Computed values

## InGa4ScN6 in Cm
PET-OMAD-S (machine-learned potential) results
formation enthalpy: -0.66 eV atom⁻¹

## tetragonal LiPbN in #131
PET-MAD-S 1.6 (machine-learned potential) results
formation enthalpy: 0.16 eV atom⁻¹

## hexagonal V₂WMoTe₈ in #187
rev-vdW-DF2 results
formation enthalpy: -0.22 eV atom⁻¹

## tetragonal SnCd₂Se₃ in #139
r2SCAN results
remark: doubtful: it includes the strain energy of another functional's geometry
formation enthalpy: -0.55 eV atom⁻¹

## hexagonal NaCuAl₂O₄ in #187
SevenNet-l3i5 (machine-learned potential) results
formation enthalpy: -2.17 eV atom⁻¹

## trigonal Cd₅HgS₃Te₃ in #156
MACE-MPA-0 (machine-learned potential) results
formation enthalpy: -0.45 eV atom⁻¹

## cubic ZrCo₂ in #227
PBEsol results
formation enthalpy: -0.37 eV atom⁻¹
experimental value: formation enthalpy = -107 kJ/mol, or -0.371 eV/atom (298 K, direct synthesis calorimetry)

## Cd2SnGeO6 in R3
SevenNet-0 (machine-learned potential) results
formation enthalpy: -1.46 eV atom⁻¹

## monoclinic Ti₃NbSi₈ in #8
PET-OMat-S (machine-learned potential) results
formation enthalpy: -0.53 eV atom⁻¹

## monoclinic Ni₂AgCuSn₄ in #10
PBEsol results
formation enthalpy: -0.16 eV atom⁻¹

## monoclinic ordered CdS₀.₅Se₀.₅ in #8, Cm-type order, 50% pairs of dissimilar atoms
PET-OMAD-S (machine-learned potential) results
formation enthalpy: -0.60 eV atom⁻¹

## rhombohedral PbZnSe₂ in #160
PET-OMat-S (machine-learned potential) results
formation enthalpy: -0.50 eV atom⁻¹

## tetragonal Cs₂AuBiI₆ in #123
revPBE results
remark: doubtful: it includes the strain energy of another functional's geometry
formation enthalpy: -0.76 eV atom⁻¹

## rhombohedral Sb₂Se₂Te in #160
PET-OMat-S (machine-learned potential) results
remark: doubtful: it includes the strain energy of another functional's geometry
formation enthalpy: -0.21 eV atom⁻¹

## hexagonal WReS₂Se₂ in #187
PBE results
remark: doubtful: it includes the strain energy of another functional's geometry
formation enthalpy: -0.40 eV atom⁻¹

## tetragonal HfTaCSi in #123
MACE-MPA-0 (machine-learned potential) results
formation enthalpy: -0.24 eV atom⁻¹